[r2SCAN+rVV10 fit to orders, Monte Carlo] trigonal Ni3Si2O9H4 in P31m, No. 157, transition: Curie: Curie temperature from energy mapping = 12 K
[r2SCAN+U fit to orders, Monte Carlo] rhombohedral MnNiF6 in R-3, No. 148, transition: Curie: Curie temperature from energy mapping = 45 K; vs lab value: Curie temperature = 39 K (ordered VF3 type)
[r2SCAN+U fit to orders, Monte Carlo] cubic FeMnRbF6 in F-43m, No. 216, transition: Curie: Curie temperature from energy mapping = 311 K
[r2SCAN+U fit to orders, Monte Carlo] rhombohedral Ac2MnNiO6 in R-3, No. 148, transition: Curie: Curie temperature from energy mapping = 332 K
[r2SCAN+U fit to orders, Monte Carlo] cubic MnCoAc2O6 in Fm-3m, No. 225: Curie temperature from energy mapping = 351 K
[r2SCAN+U fit to orders, Monte Carlo] NaLiMnO3 in C2/m: Curie temperature from energy mapping = 15 K
[r2SCAN+U fit to orders, Monte Carlo] monoclinic MnBiO3 in C2/c, No. 15, transition: Curie: Curie temperature from energy mapping = 273 K; vs lab value: Curie temperature = 100 K (roughly, by magnetometry, on a single crystal)
[r2SCAN+U fit to orders, Monte Carlo] rhombohedral FeMnLiF6 in R3, No. 146, transition: Curie: Curie temperature from energy mapping = 276 K; vs lab value: FeMnLiF6 (β, P321): Curie temperature = 112.7 K (ferrimagnet; ordering of 2d sublattice, 1a Fe unsplit to 4.2 K, Mössbauer spectroscopy)
[r2SCAN+rVV10 fit to orders, Monte Carlo] rhombohedral CrI3: Curie temperature from energy mapping = 79 K; vs lab value: CrI3 (phase not stated): Curie temperature = 45 K (two-dimensional crystal)
[r2SCAN+U fit to orders, Monte Carlo] Li4Fe3F12 in P1, transition: Curie: Curie temperature from energy mapping = 92 K
[r2SCAN+U fit to orders, Monte Carlo] monoclinic Fe3CoO6 in Cm, No. 8, transition: Curie: Curie temperature from energy mapping = 603 K
[r2SCAN+U fit to orders, Monte Carlo] Fe2VO4 in C2/m, transition: Curie: Curie temperature from energy mapping = 369 K; vs lab value: Fe2VO4 (spinel, Fd-3m): Curie temperature = 440 K
[r2SCAN+U+rVV10 fit to orders, Monte Carlo] orthorhombic V2O3F in Imma, No. 74: Curie temperature from energy mapping = 191 K
[r2SCAN fit to orders, Monte Carlo] tetragonal Cr5CoS8 in I-4m2, No. 119, transition: Curie: Curie temperature from energy mapping = 369 K
[r2SCAN fit to orders, Monte Carlo] cubic Cr2CaSe4 in Fd-3m, No. 227: Curie temperature from energy mapping = 222 K
[r2SCAN+U fit to orders, Monte Carlo] TiVF6 in R-3, transition: Curie: Curie temperature from energy mapping = 76 K